MACE-MPA-0 (machine-learned potential) predicts that Al2CaSrO6 (P4/mmm, tetragonal) (+0.75% uniaxial strain along [001]) has a strain energy Es of 0.319 meV per atom and an applied uniaxial stress (σ > 0 for tension) of 1.187 GPa. DFT (PBEsol) gives CaAl2Si2-type Cd2BaAs2 a calculated minimum direct band gap of 0.242 eV. In experiments on Cd2BaAs2 (P-3m1), the band gap is 0.73 eV (powder, photoluminescence). DFT (PBE) gives rock-salt AlP (Fm-3m) (remark: without LO-TO splitting) a top zone-centre optical mode of 225 cm^-1. Experiment gives AlP (zincblende, F-43m) a zone-centre TO phonon of 439.4 cm⁻¹ (single crystal). HSE06@PBE predicts that HfSi2O6 (C222, orthorhombic) has a calculated band-gap energy of 6.70 eV. DFT (PBE) predicts that Pb3S2Se (P-3m1, trigonal) has a B0 of 52 GPa. DFT (PBEsol) predicts that hcp Cu has an average volume per atom of 11.4 Å3/atom. As measured, Cu (Fm-3m) has a volume of 11.58 Å³/atom (diffraction). MACE-MPA-0 (machine-learned potential) gives Ni2PdPt (R3m, rhombohedral) an elastic tensor component C44 of 62.85 GPa, a Poisson's ratio from the Hill-averaged bulk and shear moduli of 0.337, a longitudinal wave velocity of the polycrystalline aggregate of 4.828 km/s, a polycrystalline shear wave velocity of 2.394 km/s and a Debye characteristic temperature from elastic data of 336.0 K. HSE06 hybrid DFT predicts that FeKF3 (P4/mmm, tetragonal) (at 1.5 GPa) has a max. atomic spin moment ms of 3.727 Bohr magnetons. In experiments on FeKF3 (perovskite, Pm-3m) at ambient pressure, the ordered moment is 4.4 μB (for Fe, neutron diffraction).